Simulation summary

compound  space group  case  method  remark  result  observed
AgCuIn₂Se₄(100) surface  I4̄2m  14.8 Å slab  HSE06  -  calculated electronic band gap 0.83 eV  AgCuIn2Se4 (alloy, I-42d): band gap = 1.09 eV (film, 300 K, optical transmission)
Ta₂Pd  Fmmm  V_Ta[0] center, 27-atom cell, Ta-rich growth conditions  r2SCAN-L  doubtful: it includes the strain energy of another functional's geometry  formation energy 2.47 eV  -
Au₅Cu₃  P4/mmm  Ag_Cu center (site 1 of 2), 8.33% Ag doping  r2SCAN  -  average bond length at the dopant site (12 nearest neighbors) 2.819 Å; relative change in volume per atom 1.219 %  -
BaAgSi(112̄0) surface  P6₃/mmc  6.6 Å slab  r2SCAN+SOC  -  DOS within ~0.2 eV of EF 0.734 states/eV per atom  -
Mn6Ge2P  P-62m  (10-10) surface, 21.9 Å film  HSEsol  doubtful: it includes the strain energy of another functional's geometry  E_surf 1.46 J/m2  -
tetragonal Mg₂TiO₄  -  Sc_Ti center, site fraction 1/4  HLE16  -  net spin magnetization integrated over the cell 1.001 μ_B; maximum site-projected spin moment 0.249 μ_B  -
Pd₈GaGe₂  Immm  -  r2SCAN  -  ΔHf -0.47 eV atom⁻¹  -
Ba₃Sc₂NbO₉  P3̄m1  -  HSE06  -  DOS within ~0.4 eV of EF 0.435 states/eV per atom  -